Calculated properties

Cu<sub>2</sub>ZnSnSe<sub>3</sub>Te (space group Cm), Au<sub>Zn</sub>, 1 in 4 / PET-OMat-S (machine-learned potential) / substitution energy: 1.21 eV
Li2NiO2 (space group P-3m1) / HSE06 hybrid DFT / volume: 8.3 Å³ per atom [measured: Li2NiO2 (Immm): volume 9.39 Å³/atom (diffraction)]
CrAl<sub>5</sub> (space group C2/c), Mn<sub>Cr</sub>, 1 in 6 / DFT (PBEsol) / lattice constant a: 8.354 Å / lattice constant b: 4.824 Å / lattice constant c: 9.028 Å / mean distance from the doped site to its 12 nearest neighbours: 2.719 Å / change in volume per atom: -0.204 %
α-TeVO4 (space group P21/c), (001) surface, 6.0 Å film / HSE12 / largest spin moment on one atom: 0.798 μB
WReTe<sub>4</sub> (space group P-1), ultrathin sheet, 1 layer / DFT-LDA (remark: doubtful) / work function: 4.60 eV
Fe4Ge (space group I4/m), (110) surface, 13.1 Å film / HSE12s / density of states within about 0.2 eV of the Fermi level: 0.196 states/eV per atom / spin polarisation near the Fermi level: -1.22 % / largest spin moment on one atom: 3.329 μB
half-Heusler ZrNiGe (space group F-43m) / DFT (PBEsol) (remark: without LO-TO splitting) / highest zone-center phonon frequency: 254 cm⁻¹
InSnTe, Sb substituting for Sn in a sheet, 1 in 8 / HSE06 hybrid DFT (remark: doubtful: it includes the strain energy of another functional's geometry) / substitution energy: 0.64 eV